formula, space group, system, functional, remark, result, measured
Ag2Cu3NiSn2, "Pm, #6", "ε_[001] = +2%, uniaxial", DFT-r2SCAN, -, calculated Eg 0.00 eV, -
cubic KNbO3, -, "ε_[111] = +2.4%, uniaxial", DFT-PBEsol, -, a-axis length 4.001 Å; ρ 4.671 g/cm3; average nearest-neighbor distance 2.160 Å; shortest Nb–neighbor distance in the first coordination shell 2.000 Å; maximum distance from Nb to its first-shell neighbors 2.000 Å; average lateral strain -0.672 %, "unstrained KNbO3 (cubic perovskite, Pm-3m): a = 4.018 Å, density 4.634 g/cm³ (calculated from crystal structure)"
InTi, "Pm-3m, #221", -, vdW-DF-cx, doubtful, mean density of states in a window of roughly ±0.2 eV centred on EF 1.492 states/eV per atom; maximum spin magnetic moment on a single atom 0.000 μB, -
IrPtSi, "F-43m, #216", -, optB88-vdW, -, mean density of states in a window of roughly ±0.2 eV centred on EF 0.296 states/eV per atom; mean carrier speed at the Fermi energy 10.49 10⁵ m/s, -
GaInO3, "R32, #155", -1.5% (11-20) biaxial strain, DFT-PBE, -, atomic volume 11.4 Å³/atom, unstrained GaInO3 (P63/mmc): volume 11.42 Å³/atom (diffraction)
Al3Ir, "R-3m, #166", -, DFT-PBEsol, -, atomic volume 15.1 Å³/atom, -
Co3Ni2Si10, "Immm, #71", "+3.6% shear, axes [001] and [100]", DFT-PBE, -, calculated Eg 0.00 eV, -
Mg3SSe2, Imm2, -, SCAN, doubtful: it includes the strain energy of another functional's geometry, ΔEf -1.51 eV/atom, -
Mg3Zn3SSe5, P3m1, -, PET-OMAD-S (machine-learned potential), -, arithmetic mean of the Voigt and Reuss shear moduli 17.89 GPa; Young's modulus (Voigt–Reuss–Hill average) 48.31 GPa; elastic tensor component C11 79.59 GPa; elastic tensor component C12 41.77 GPa; elastic tensor component C13 35.49 GPa; elastic tensor component C33 99.62 GPa, -
GeO6PbTi2, "I4mm, #107", -1% (001) biaxial strain, PBE+rVV10L, doubtful, effective mass of electrons 1.27 mₑ, -
Fe2MnNi9, "Cmmm, #65", +1.5% (100) biaxial strain, DFT-PBEsol, -, atomic volume 10.9 Å³/atom, -
CuGa2Pt4Re, "R-3m, #166", -, PET-OMat-S (machine-learned potential), -, ΔEf -0.11 eV/atom, -
S3Se5Ti2W2, "Pm, #6", -, DFT-PBE, -, mean density of states in a window of roughly ±0.4 eV centred on EF 0.554 states/eV per atom, -
AlBaLaO4, "I4mm, #107", -, SevenNet-0 (machine-learned potential), -, compression modulus 121 GPa, -
Al6AsN5, "Cm, #8", -, DFT-r2SCAN, -, average distance from the As site to its 4 nearest neighbors 2.306 Å, -
AsFeInN, "P3m1, #156", -, DFT-r2SCAN, doubtful; without LO-TO splitting, highest phonon wavenumber at q = 0 (without LO–TO splitting) 617 cm⁻¹, -
cubic Ag2O, "Pn-3m, #224", -, RPBE, -, "speed of sound (longitudinal, polycrystalline) 2.992 km/s; shear sound speed (polycrystalline) 0.385 km/s; elastic Debye temperature θD 48.47 K", Debye temperature 90 K
N6Ti3V2Zr, "Pmm2, #25", -, DFT-PBE, -, mean density of states in a window of roughly ±0.4 eV centred on EF 0.577 states/eV per atom, -
La5O9Y, "Cm, #8", -, MACE-MPA-0 (machine-learned potential), -, atomic volume 16.1 Å³/atom, -
CdMgO6Sn2, "R3, #146", at 3 GPa, HSE06@PBE, -, calculated Eg 3.22 eV, -
Ag3Mg, "P63/mmc, #194", -, DFT-PBEsol, -, min. optical phonon freq. at Γ (imag. as negative) 64.38 cm⁻¹, -
α-ClCs, -, -, RPBE+D3, -, calculated min. direct gap 5.748 eV, band gap 8.0 eV
AgAlCl6Cs2, "Fm-3m, #225", -, PBE0, -, calculated min. direct gap 4.416 eV, -
GeO2Sn, "P4mm, #99", -, DFT (LDA), -, orientationally averaged effective hole mass (harmonic average) 1.072 mₑ, -
HgKMgNd, "F-43m, #216", -, MS2, -, atomic volume 32.0 Å³/atom, -
HgTe2Zn, "R-3m, #166", -, DFT-PBEsol, -, mean density of states in a window of roughly ±0.2 eV centred on EF 0.573 states/eV per atom; mean carrier speed at the Fermi energy 6.626 10⁵ m/s, -
Ba3O8SrZr2, "Amm2, #38", "ε_[001] = -1.5%, uniaxial", SevenNet-l3i5 (machine-learned potential), -, ΔE vs. the undeformed cell 2.002 meV/atom; applied uniaxial stress (σ > 0 for tension) -2.528 GPa, -
B4Co6Li, "P-6m2, #187", -, rSCAN, doubtful: it includes the strain energy of another functional's geometry, ΔEf -0.09 eV/atom, -
rock-salt PbTe, Fm-3m, "+2.4% uniaxial strain along [001], other dimensions held", DFT-r2SCAN, without LO-TO splitting, highest phonon wavenumber at q = 0 (without LO–TO splitting) 28 cm⁻¹, "unstrained PbTe (rocksalt, Fm-3m): highest zone-centre phonon 25.81 cm⁻¹ (single crystal, 100 K, inelastic neutron scattering)"
CdSeTeZn, "P3m1, #156", -, DFT-PBE, -, ΔEf -0.55 eV/atom, -
S6SnTaTi, -, two-dimensional crystal, optB88-vdW, -, mean density of states in a window of roughly ±0.2 eV centred on EF 0.200 states/eV per atom, -
B2NSb, P3m1, on the lattice of B2NAs, DFT (LDA), -, N(EF) 0.248 states/eV per atom, -